Calculated properties

Crystal & Space group & System & experiment & Functional & Remark & Result \\
\hline
NbWTe4 & P-6m2, No. 187 & tellurium-site iodine (next to 3 Nb), 1 out of 16 & - & rev-vdW-DF2 & - & D(E) averaged from about 0.4 eV below to about 0.4 eV above E$_F$ 0.339 states/eV per atom \\
ZrTiTe4 & P2/m & - & - & MACE-MPA-0 (machine-learned potential) & doubtful: it includes the strain energy of another functional's geometry & enthalpy of formation -0.78 eV/atom \\
Pb$_2$SnI$_6$ & P$\bar{3}$m1 & Te replacing I (site 1 of 3), substitution level 1/24 & - & HSEsol & - & net μ$_{spin}$ per cell 1 μ_B; largest single-site spin moment (m$_{max}$) 0.314 μ_B \\
InGa$_2$SbAs$_2$ & P3m1 & neutral Ga antisite on the As site (next to 3 Ga and 1 In), 24-atom simulation cell & - & DFT (LDA) & - & D(E) averaged from about 0.4 eV below to about 0.4 eV above E$_F$ 0.224 states/eV per atom \\
Cd$_3$Zn$_3$Se$_3$TeS$_2$ & Cm & - & - & revPBE & - & enthalpy of formation -0.61 eV/atom \\
3R-moly disulfide & R3m & 2D sheet, 2 ML & - & DFT-r2SCAN & - & calculated VBM–CBM gap 1.27 eV \\
LiFeP (100) & P4/nmm & 9.1 Å slab & - & DFT-PBEsol & doubtful & avg. NN distance r$_{NN}$ 2.303 Å; film thickness t from the outermost nuclear positions 7.311 Å; shortest interatomic distance d$_{min}$ 2.121 Å \\
CuAuTe (010) & Cmcm & 13.3 Å slab & - & DFT-PBEsol & - & D(E) averaged from about 0.2 eV below to about 0.2 eV above E$_F$ 0.271 states/eV per atom \\
strontium iron arsenide & I4/mmm & neutral Sr monovacancy, 25-atom simulation cell & - & DFT-PBE & doubtful: the cells may be in different spin or electronic states, so their differences needn't come from the stated change & spin polarisation of the electronic states near the Fermi level -6.26 %; net μ$_{spin}$ per cell 0.538 μ_B; largest single-site spin moment (m$_{max}$) 1.093 μ_B \\
Sc$_2$Ta$_2$GaAs (110) & F222 & 4.5 Å slab & - & DFT-r2SCAN & - & WF 3.83 eV \\
In$_3$P$_2$As (100) & Imm2 & 6.3 Å slab & - & DFT-r2SCAN & - & surface energy 0.71 J m-2 \\
AlVC2 & P63mc & neutral H interstitial, 32-atom cell & - & HSEsol & - & calculated electronic gap between occupied and empty levels 0.000 eV; largest single-site spin moment (m$_{max}$) 0.899 μ_B \\
LiF$_2$H & R$\bar{3}$m & neutral F monovacancy, 32-atom supercell, -2% in-plane biaxial strain, (0001)-oriented in the ordered crystal's frame, pure-element reservoirs & - & r²SCAN+D3(BJ) & doubtful: it includes the strain energy of another functional's geometry & formation energy E$_f$ 6.57 eV \\
CuAu-ordered InGaSb$_2$ & - & - & Ga0.5In0.5Sb (alloy, F-43m): band gap = 0.43 eV & PBE0 & - & calculated VBM–CBM gap 0.00 eV \\
Ta$_6$InPb & Pm$\bar{3}$ & neutral In antisite on the Pb site, 32-atom simulation cell & - & DFT-PBEsol & doubtful & D(E) averaged from about 0.4 eV below to about 0.4 eV above E$_F$ 1.141 states/eV per atom \\
copper indium oxide & P3m1 & - & CuInO2 (R-3m): volume = 13.60 Å³/atom (diffraction) & DFT-PBEsol & - & average volume per atom 13.8 A^3/atom \\
InGaAl2Sb4 & R3m & (11-20) surface, 4.4 Å film & - & PET-MAD-S 1.6 (machine-learned potential) & - & surface energy 0.48 J m-2 \\
NbWS$_3$Te & P3m1 & As replacing S (site 1 of 3), substitution level 1/12 & - & PBE+D3(BJ) & - & unit-cell parameter a 3.231 Å; length of lattice vector c 12.78 Å; average nearest-neighbor distance at the 3-coordinate dopant site 2.566 Å; relative change in volume per atom 0.615 % \\
CdZnS2 & R3m & - & - & PBE0@PBE & - & calculated VBM–CBM gap 2.95 eV \\
tetragonal SrC2 & I4/mmm & (110) surface, 11.6 Å film & - & HSE06@PBE & - & conduction band minimum below the vacuum level 2.55 eV \\
anti-NiAs-type niobium(III) nitride (10$\bar{1}$0) & - & 10.2 Å slab & - & DFT-PBEsol & - & D(E) averaged from about 0.2 eV below to about 0.2 eV above E$_F$ 0.524 states/eV per atom \\
InAlO3 & P63/mmc & neutral Al vacancy, 30-atom cell, from the pure elements & - & PBE+D3(BJ) & doubtful: it includes the strain energy of another functional's geometry & formation energy E$_f$ 11.94 eV \\
CdGeN2 & P3m1 & (11-20) surface, 8.2 Å film & - & DFT-PBEsol & - & ionization potential (IP) 5.05 eV \\
MgCuO3 & R-3 & neutral O vacancy, 40-atom cell, from the pure elements & - & DFT-PBE & doubtful & formation energy E$_f$ 0.16 eV \\
D019 yttrium trialuminide & P6$_3$/mmc & - & - & DFT-PBEsol & - & average volume per atom 19.2 A^3/atom \\
Na3As-type trisodium antimonide (0001) & - & 14.2 Å slab & Na3Sb (hexagonal, P63/mmc): band gap = 1.1 eV (n-type photocathode) & DFT-HSE06 & - & calculated VBM–CBM gap 1.13 eV \\
corundum-type diindium trisulfide (0001) & - & 6.0 Å slab & - & DFT-PBEsol & doubtful: it includes the strain energy of another functional's geometry & surface energy 0.37 J m-2 \\
CdHgSe$_2$ & P$\bar{4}$m2 & Bi replacing Se, x_Bi = 12.5% & - & DFT-PBEsol & - & unit-cell parameter a 4.370 Å; length of lattice vector c 6.176 Å; average nearest-neighbor distance at the 4-coordinate dopant site 2.789 Å; relative change in volume per atom 2.938 % \\
cubic Laves phase ZrW$_2$ & - & neutral W antisite on the Zr site, 24-site supercell, μ_W at the W-rich limit & - & DFT-PBE & - & formation energy E$_f$ 1.25 eV \\
trigonal tellurium & P3$_1$21 & substitutional I, x_I = 5.56% & - & r²SCAN+D3(BJ) & - & calculated electronic gap between occupied and empty levels 0.000 eV \\
HfZr$_2$TiO$_8$ & I$\bar{4}$ & neutral Zr interstitial, 24 atoms per supercell, pure elements as reference & - & SevenNet-l3i5 (machine-learned potential) & - & formation energy E$_f$ 1.82 eV \\
LuIn$_3$ (111) & Pm$\bar{3}$m & 7.8 Å slab & - & DFT-PBEsol & doubtful & D(E) averaged from about 0.2 eV below to about 0.2 eV above E$_F$ 0.562 states/eV per atom \\